First-principles data

compound; space group; system; method; remark; result; experiment
CuNiCo; P4/nmm, #129; -; PBEsol; without LO-TO splitting; highest Γ-point phonon frequency 276 cm-1; -
Cd5SSeTe3; P1; In substituting for Cd (next to 1 S, 2 Se and 1 Te), 1 in 15; r2SCAN; -; "lattice constant a 4.514 Å; unit-cell parameter b 6.321 Å; lattice parameter c 11.90 Å; average nearest-neighbor distance at the 4-coordinate dopant site 2.767 Å; lattice volume change on a per-atom basis 1.261 %"; -
AlGaInN₃; P6₃mc, #186; neutral antisite indium on the aluminum sublattice, 48-atom host supercell, chemical potentials taken from the elemental phases; r2SCAN; -; E_form 2.98 eV; -
SnGe₇Se₇Te; Pmm2, #25; -; HISS; -; "theoretical largest eigenvalue gap in the neighborhood of the Fermi level 0.357 eV; theoretical E_LUMO − E_HOMO 0.357 eV"; -
Ta3WC3; R3m; (11-20) surface, 7.7 Å film; r2SCAN+SOC; -; theoretical band gap 0.00 eV; -
CuPdSc; Cmcm, #63; (100) slab, 4.2 Å thin film; HSE06; -; theoretical band gap 0.00 eV; -
Sc₅N₄; R-3m, #166; -; HSE06; doubtful: it includes the strain energy of another functional's geometry; formation enthalpy -1.87 eV per atom; -
NiTi₄Zr₃Si₈; Pm, #6; neutral zirconium vacancy (site 2 of 3), 32-atom host supercell, chemical potentials taken from the elemental phases; PBEsol; -; E_form 3.67 eV; -
BaYCuSe3; Cmcm; P substituting for Se (4-fold site), 1 in 18; r2SCAN; -; "lattice constant a 4.169 Å; unit-cell parameter b 14.04 Å; lattice parameter c 10.61 Å; average nearest-neighbor distance at the 4-coordinate dopant site 2.507 Å; lattice volume change on a per-atom basis -0.327 %"; -
Ga₆N₂P₃As; P3m1, #156; neutral phosphorus vacancy (site 1 of 3), cell size N_atoms = 36; PBEsol+D3(BJ); doubtful; net spin magnetization integrated over the cell 0.996 μ_B; -
HfZrS2Se2; -; Te substituting for S (next to 2 Hf and 1 Zr) in a sheet, 1 in 12; HSE06; -; "theoretical largest eigenvalue gap in the neighborhood of the Fermi level 1.480 eV; theoretical E_LUMO − E_HOMO 1.480 eV"; -
InPd₂O₄; I4₁/a, #88; neutral palladium vacancy, 28-atom host supercell, chemical potentials taken from the elemental phases; mBEEF; doubtful: it includes the strain energy of another functional's geometry; E_form 4.37 eV; -
Pb₃Se₂Te; P-3m1, #164; (11-20) slab, 6.6 Å thin film; r2SCAN+rVV10; -; VBM depth below vacuum 4.48 eV; -
Ti₂CoSi₂; P4/mbm, #127; (100) slab, 8.8 Å thin film; PET-OMat-S (machine-learned potential); -; surface energy per unit area 2.25 J/m²; -
Sc₂GeO₅; C2/c, #15; neutral oxygen vacancy (site 5 of 8), 48-atom host supercell, chemical potentials taken from the elemental phases; r2SCAN; -; E_form 4.54 eV; -
Mg₄Ca₃Ge₄; C2/m, #12; antimony substituting for germanium (6-fold site), 1 of 12 replaced; SevenNet-l3i5 (machine-learned potential); -; energy of substitution -0.18 eV; -
ZrBaO₃; I4/mcm, #140; chromium substituting for zirconium, 1 of 8 replaced; HSE06; doubtful; theoretical largest eigenvalue gap in the neighborhood of the Fermi level 2.456 eV; undoped ZrBaO3 (perovskite, Pm-3m): band gap 5.0 eV (powder, optical spectroscopy)
Pd6InSb; P-6m2; Ga substituting for In, 1 in 6; PBEsol+DMFT; -; "largest paramagnetic-state d-shell local moment at long times 0.023 μ_B; highest instantaneous on-site magnetic moment of the d electrons 0.689 μ_B"; -
Zn₂MgS₂Te; Imm2, #44; (010) slab, 10.2 Å thin film; rev-vdW-DF2; -; electron affinity 4.03 eV; -
InMn₄Zr; F-43m, #216; scandium substituting for zirconium, 1 of 4 replaced; PBEsol; -; "D(E) averaged from about 0.4 eV below to about 0.4 eV above EF 1.308 states/eV per atom; spin polarisation near the Fermi level 21.33 %; net spin magnetization integrated over the cell 6.522 μ_B; largest local spin magnetic moment μ_spin 0.822 μ_B"; -
NiPt₅GeSi₂; Amm2, #38; (010) slab, 5.8 Å thin film; PBEsol; -; surface energy per unit area 1.90 J/m²; -
Y6GaTe5; C2/m; (010) surface, 6.4 Å film; r2SCAN; -; D(E) averaged from about 0.2 eV below to about 0.2 eV above EF 0.526 states/eV per atom; -
Bi₆AuPd; R-3, #148; neutral antisite gold on the palladium sublattice, 32-atom host supercell, chemical potentials taken from the elemental phases; PET-OMAD-S (machine-learned potential); -; E_form 0.55 eV; -
K3NaZn2Sn2; Pm; neutral K vacancy (site 3 of 3), 32-atom cell; r2SCAN; doubtful: the moment doesn't fit the electron count, so bands are partly filled on this k-mesh; "net spin magnetization integrated over the cell 0.750 μ_B; largest local spin magnetic moment μ_spin 0.073 μ_B"; -